First-principles data

trigonal Cu₂ScGaO₄ (space group P3̄m1)
functional: BLYP
shear modulus (Hill average): 49.17 GPa
Young's modulus (Hill average): 130.6 GPa
elastic constant C11: 180.0 GPa
elastic constant C12: 64.89 GPa
elastic constant C13: 85.48 GPa

wurtzite ZnTe (space group P63mc)
functional: Stillinger-Weber (force field)
shear modulus (Hill average): 20.11 GPa
Young's modulus (Hill average): 53.35 GPa
elastic constant C11: 79.44 GPa
elastic constant C12: 38.50 GPa
elastic constant C13: 35.95 GPa
elastic constant C33: 81.79 GPa
experiment: ZnTe (F-43m): shear modulus = 23.5 GPa, Young's modulus = 60 GPa (polycrystal, 298 K)

orthorhombic LiLaCdP₂ (space group Pmmm)
functional: MACE-MPA-0 (machine-learned potential)
shear modulus (Hill average): 26.52 GPa
Young's modulus (Hill average): 69.60 GPa

tetragonal SrFe₂PbO₆ (space group P4/mmm)
functional: PET-OMat-S (machine-learned potential)
shear modulus (Hill average): 76.66 GPa
Young's modulus (Hill average): 191.7 GPa
elastic constant C11: 212.6 GPa
elastic constant C12: 84.55 GPa
elastic constant C13: 86.35 GPa
elastic constant C33: 211.8 GPa

tetragonal niobium phosphide (space group I4₁md)
functional: PET-MAD-S 1.6 (machine-learned potential)
shear modulus (Hill average): 97.83 GPa
Young's modulus (Hill average): 246.0 GPa
elastic constant C11: 290.4 GPa
elastic constant C12: 124.1 GPa
elastic constant C13: 114.6 GPa
elastic constant C33: 240.5 GPa
experiment: C11 = 350 GPa (tetragonal non-centrosymmetric, single crystal, 77 K, ultrasound pulse-echo), C33 = 280 GPa (tetragonal, 1.8 K, ultrasound pulse-echo with density)

monoclinic Fe₂PdNiB₂ (space group Cm)
functional: PET-OMat-S (machine-learned potential)
shear modulus (Hill average): 74.87 GPa
Young's modulus (Hill average): 197.9 GPa
Poisson's ratio (Hill average): 0.321
longitudinal speed of sound in a polycrystal: 5.809 km/s
transverse speed of sound in a polycrystal: 2.980 km/s
elastic Debye temperature: 464.4 K

cubic CdSnGa₄O₈ (space group F4̄3m)
functional: MACE-MPA-0 (machine-learned potential)
shear modulus (Hill average): 20.41 GPa
Young's modulus (Hill average): 58.10 GPa
elastic constant C11: 155.3 GPa
elastic constant C12: 111.5 GPa
elastic constant C44: 19.45 GPa
Poisson's ratio (Hill average): 0.423

trigonal CoZnO₂ (space group P3m1)
functional: PET-OMat-S (machine-learned potential)
shear modulus (Hill average): 33.34 GPa
Young's modulus (Hill average): 92.30 GPa
elastic constant C11: 182.9 GPa
elastic constant C12: 122.6 GPa
elastic constant C13: 97.73 GPa
elastic constant C33: 193.6 GPa

VGeSi (space group F222)
functional: PET-OMat-S (machine-learned potential)
shear modulus (Hill average): 112.8 GPa
Young's modulus (Hill average): 272.1 GPa

hexagonal NbGaP (space group P6̄2m)
functional: MACE-MPA-0 (machine-learned potential)
shear modulus (Hill average): 24.99 GPa
Young's modulus (Hill average): 71.09 GPa
elastic constant C11: 224.6 GPa
elastic constant C12: 192.3 GPa
elastic constant C13: 98.69 GPa
elastic constant C33: 187.6 GPa

La4AgAlSn2 (space group C2/m)
functional: PET-OMAD-S (machine-learned potential)
shear modulus (Hill average): 21.84 GPa
Young's modulus (Hill average): 58.50 GPa
Poisson's ratio (Hill average): 0.339
longitudinal speed of sound in a polycrystal: 3.556 km/s
transverse speed of sound in a polycrystal: 1.753 km/s
elastic Debye temperature: 195.1 K

rhombohedral scandium aluminate (space group R32)
functional: MACE-MPA-0 (machine-learned potential)
shear modulus (Hill average): 97.54 GPa
Young's modulus (Hill average): 249.9 GPa
elastic constant C11: 350.8 GPa
elastic constant C12: 144.8 GPa
elastic constant C13: 108.8 GPa
elastic constant C33: 297.8 GPa
experiment: ScAlO3 (perovskite, Pnma): shear modulus = 140 GPa (isotropic aggregate)

cubic zirconium dialuminide (space group Fd3̄m)
functional: GGA-PBEsol
remark: doubtful: differences from other cells or methods may come from unequal k-meshes, smearings or other settings
shear modulus (Hill average): 97.55 GPa
Young's modulus (Hill average): 230.4 GPa
elastic constant C11: 256.8 GPa
elastic constant C12: 52.24 GPa
elastic constant C44: 94.54 GPa
Poisson's ratio (Hill average): 0.181

LuCuPF (space group R3m)
functional: PET-MAD-S 1.6 (machine-learned potential)
shear modulus (Hill average): 54.31 GPa
Young's modulus (Hill average): 139.2 GPa
elastic constant C11: 216.1 GPa
elastic constant C12: 90.96 GPa
elastic constant C13: 52.33 GPa
elastic constant C33: 156.3 GPa

rhombohedral Hf₂BO (space group R3̄m)
functional: MACE-MPA-0 (machine-learned potential)
shear modulus (Hill average): 84.10 GPa
Young's modulus (Hill average): 214.7 GPa
elastic constant C11: 271.2 GPa
elastic constant C12: 110.1 GPa
elastic constant C13: 102.7 GPa
elastic constant C33: 265.8 GPa

orthorhombic ScGa₂N₃ (space group Imm2)
functional: r²SCAN
shear modulus (Hill average): 68.72 GPa
Young's modulus (Hill average): 182.3 GPa
Poisson's ratio (Hill average): 0.326
longitudinal speed of sound in a polycrystal: 7.249 km/s
transverse speed of sound in a polycrystal: 3.681 km/s

cubic cadmium selenide (space group F4̄3m), lattice parameters set to CdS values
functional: optB88-vdW
shear modulus (Hill average): 6.27 GPa
Young's modulus (Hill average): 18.37 GPa
elastic constant C11: 88.82 GPa
elastic constant C12: 83.60 GPa
elastic constant C44: 11.13 GPa
experiment: CdSe (F-43m): Young's modulus = 53 GPa (film, on GaSb (211)B substrate, nanoindentation); unstrained CdSe (P63mc): shear modulus = 15.29 GPa (polycrystal, 295 K, from pulse-echo speeds of sound)

cubic barium hydride fluoride (space group F4̄3m)
functional: LAK
shear modulus (Hill average): 23.53 GPa
Young's modulus (Hill average): 60.27 GPa
elastic constant C11: 73.99 GPa
elastic constant C12: 31.70 GPa
elastic constant C44: 25.27 GPa

α-GeTe (space group R3m)
functional: GGA-PBEsol
shear modulus (Hill average): 33.25 GPa
Young's modulus (Hill average): 79.58 GPa
elastic constant C11: 106.5 GPa
elastic constant C12: 18.14 GPa
elastic constant C13: 25.58 GPa
experiment: shear modulus = 23.4 GPa (ultrasonic pulse-echo time of flight), Young's modulus = 50.9 GPa (resonant ultrasound spectroscopy at room temperature)

TaMo5N6 (space group P3m1)
functional: MACE-MPA-0 (machine-learned potential)
shear modulus (Hill average): 33.16 GPa
Young's modulus (Hill average): 94.65 GPa
elastic constant C11: 271.7 GPa
elastic constant C12: 187.8 GPa
elastic constant C13: 164.4 GPa
elastic constant C33: 379.5 GPa

trigonal MnNi₂Co (space group P3m1)
functional: PET-OMat-S (machine-learned potential)
shear modulus (Hill average): 88.88 GPa
Young's modulus (Hill average): 221.6 GPa
elastic constant C11: 296.9 GPa
elastic constant C12: 114.1 GPa
elastic constant C13: 52.42 GPa
elastic constant C33: 287.1 GPa

rhombohedral zinc zirconate (space group R3c)
functional: rigid-ion Morse (force field)
shear modulus (Hill average): 98.89 GPa
Young's modulus (Hill average): 250.8 GPa
elastic constant C11: 309.0 GPa
elastic constant C12: 114.4 GPa
elastic constant C13: 123.4 GPa
elastic constant C33: 283.8 GPa

cubic cesium tin triiodide (space group Pm3̄m), lattice parameters set to CsSnBr₃ values
functional: r²SCAN
shear modulus (Hill average): 14.28 GPa
Young's modulus (Hill average): 38.32 GPa
elastic constant C11: 88.57 GPa
elastic constant C12: 16.46 GPa
elastic constant C44: 6.79 GPa
Poisson's ratio (Hill average): 0.342

trigonal ordered InSe₀.₅S₀.₅ (space group P3̄m1)
functional: PET-OMAD-S+D3(BJ) (machine-learned potential)
shear modulus (Hill average): 18.43 GPa
Young's modulus (Hill average): 47.53 GPa
elastic constant C11: 72.48 GPa
elastic constant C12: 30.87 GPa
elastic constant C13: 19.43 GPa
elastic constant C33: 58.97 GPa